We ran an independent-particle absorption spectrum (r2SCAN, shifted to r2SCAN+rVV10's gap) on Ba2PoO4 (space group I4/mmm) and found that its calculated absorption onset offset E_onset − Eg is 0.03 eV.

When cubic Sc2O3 (space group Ia-3) (gap: HSE06, wavelength: 589, thickness: 500) is calculated with an independent-particle absorption spectrum (r2SCAN+rVV10, shifted to HSE06's gap), the calculated absorption onset offset E_onset − Eg is 0.57 eV, the refractive index at 589 nm is 2.02 and the optical anisotropy Δn (589 nm) is 0.000. In experiments on Sc2O3 (Ia-3), the refractive index is 1.9943 (single crystal, at 589.3 nm, small-prism refractometry).

We ran an independent-particle absorption spectrum (r2SCAN, shifted to HSE06's gap) on AcCl3 (space group P63/m) (gap: HSE06, wavelength: 589, thickness: 500) and found that its calculated absorption onset offset E_onset − Eg is 0.49 eV, its spread in the absorption edge across light polarizations is 0.18 eV, its α at λ = 589 nm is 0.00 per μm, its maximum theoretical power conversion efficiency (PCE) of a solar absorber layer 500 nm thick is 0.0 %, its refractive index at 589 nm is 1.84 and its optical anisotropy Δn (589 nm) is 0.032.

We ran an independent-particle absorption spectrum (r2SCAN, shifted to HSE06's gap) on SrCaSi (space group Pnma) (gap: HSE06, wavelength: 589, thickness: 500) and found that its calculated absorption onset offset E_onset − Eg is 0.03 eV, its spread in the absorption edge across light polarizations is 0.74 eV, its α at λ = 589 nm is 50.49 per μm, its maximum theoretical power conversion efficiency (PCE) of a solar absorber layer 500 nm thick is 26.4 %, its refractive index at 589 nm is 4.31 and its optical anisotropy Δn (589 nm) is 0.887.

We ran an independent-particle absorption spectrum (r2SCAN+rVV10, shifted to HSE06's gap) on KAuCl3 (space group I4/m) and found that its calculated absorption onset offset E_onset − Eg is 0.07 eV.

When NaSbBr2F2 (space group P-1) (gap: HSE06, wavelength: 589, thickness: 500) is calculated with an independent-particle absorption spectrum (r2SCAN, shifted to HSE06's gap), the calculated absorption onset offset E_onset − Eg is 0.12 eV, the refractive index at 589 nm is 2.04 and the optical anisotropy Δn (589 nm) is 0.510.

When Zn(HCO2)(OH) (space group Cc) (gap: HSE06, wavelength: 589, thickness: 500) is calculated with an independent-particle absorption spectrum (r2SCAN, shifted to HSE06's gap), the calculated absorption onset offset E_onset − Eg is 0.14 eV, the spread in the absorption edge across light polarizations is 0.09 eV, the α at λ = 589 nm is 0.00 per μm, the maximum theoretical power conversion efficiency (PCE) of a solar absorber layer 500 nm thick is 0.0 %, the refractive index at 589 nm is 1.63 and the optical anisotropy Δn (589 nm) is 0.168.

When GaF3 (space group R-3c) (gap: HSE06, wavelength: 589, thickness: 500) is calculated with an independent-particle absorption spectrum (r2SCAN, shifted to HSE06's gap), the calculated absorption onset offset E_onset − Eg is 0.26 eV, the spread in the absorption edge across light polarizations is 0.01 eV, the α at λ = 589 nm is 0.00 per μm, the maximum theoretical power conversion efficiency (PCE) of a solar absorber layer 500 nm thick is 0.0 %, the refractive index at 589 nm is 1.46 and the optical anisotropy Δn (589 nm) is 0.001. Experiment gives GaF3 (R-3c) a refractive index of 1.438 (at 589 nm).

We ran an independent-particle absorption spectrum (r2SCAN, shifted to HSE06's gap) on Cs3Na2LiSb2 (space group P63/mmc) (gap: HSE06, wavelength: 589, thickness: 50) and found that its calculated absorption onset offset E_onset − Eg is 0.36 eV, its refractive index at 589 nm is 3.30 and its optical anisotropy Δn (589 nm) is 0.111.

When WS2 (space group R-3m) (gap: HSE06, wavelength: 589, thickness: 500) is calculated with an independent-particle absorption spectrum (r2SCAN+D4, shifted to HSE06's gap), the calculated absorption onset offset E_onset − Eg is 0.51 eV and the spread in the absorption edge across light polarizations is 0.79 eV.

We ran an independent-particle absorption spectrum (r2SCAN, shifted to G0W0's gap) on Tc5ZnGa3Si6 (space group P1) (gap: G0W0, wavelength: 589, thickness: 500) and found that its calculated absorption onset offset E_onset − Eg is 0.19 eV, its refractive index at 589 nm is 4.85 and its optical anisotropy Δn (589 nm) is 0.321.

When K3SbSe3S (space group R3c) (gap: HSE06, wavelength: 589, thickness: 500) is calculated with an independent-particle absorption spectrum (r2SCAN+rVV10, shifted to HSE06's gap), the calculated absorption onset offset E_onset − Eg is 0.44 eV, the refractive index at 589 nm is 2.29 and the optical anisotropy Δn (589 nm) is 0.099.